Computed values

SiSn (No. 166) / PET-OMAD-S (machine-learned potential) / lowest q = 0 optical phonon frequency ν_opt (minus sign if imaginary): 44.92 cm-1
trigonal Mg3Sb2, ε_[0001] = +0.8%, uniaxial / DFT-LDA / computed smallest valence-to-conduction band gap at the same k-point: 1.222 eV
In3Al3P4As2 (Cm) / PET-OMAD-S (machine-learned potential) / shear modulus (VRH average): 32.72 GPa / isotropic Young's modulus in the Voigt–Reuss–Hill (VRH) scheme: 84.56 GPa
Li2PbGeS4 (No. 121) / PET-OMat-S (machine-learned potential) / atomic volume: 21.4 Å³/atom
GaAl (No. 166), -3% (10-10) biaxial strain / MACE-MPA-0 (machine-learned potential) / atomic volume: 17.0 Å³/atom
vacancy-ordered double perovskite Cs2TeCl6 (Fm-3m) / DFT-LDA / hole effective mass (harmonic mean over directions): 2.236 m_0
Sr2CaHf2O7 (No. 107), pressure: 3 GPa / r2SCAN meta-GGA / CBM effective mass: 0.52 m_0
SbI3Cl8 (No. 2), ε_[100] = +0.5%, uniaxial / MACE-MPA-0+D3(BJ) (machine-learned potential) / atomic volume: 33.0 Å³/atom [lab value: unstrained SbI3Cl8 (P-1): volume 31.29 Å³/atom (diffraction)]
Lu3Pt2PdBi3 (Imm2) / DFT (PBE) / E_form: -0.91 eV atom⁻¹
SiTe2 (No. 164), in the unit cell of VTe2 / PBE+D3(BJ) (remark: without LO-TO splitting) / top zone-centre optical mode: 294 cm-1
Hf4PtZn (No. 12) / SCAN / electronic density of states near the Fermi level (within about 0.2 eV): 0.600 states/eV per atom
ScGaTa2O8 (No. 44), pressure: 5 GPa / PET-OMat-S (machine-learned potential) / atomic volume: 11.4 Å³/atom
ZrTaCSi (No. 160) / PET-OMat-S (machine-learned potential) / lowest q = 0 optical phonon frequency ν_opt (minus sign if imaginary): 132.8 cm-1
Al2SeS (No. 160) / PBE+D3(BJ) / atomic volume: 22.9 Å³/atom
NiAs-type MnAs / DFT-LDA / net spin moment: 1.28 μB/atom [lab value: saturation moment per atom 1.7 μB (NiAs type, 0 K)]
Mg4TiSnO8 (No. 10) / DFT (PBEsol) / shear modulus (VRH average): 90.38 GPa / isotropic Young's modulus in the Voigt–Reuss–Hill (VRH) scheme: 224.6 GPa / Poisson's ratio (Hill): 0.243 / longitudinal sound speed in the polycrystalline material: 7.809 km s⁻¹ / polycrystalline transverse sound velocity: 4.552 km s⁻¹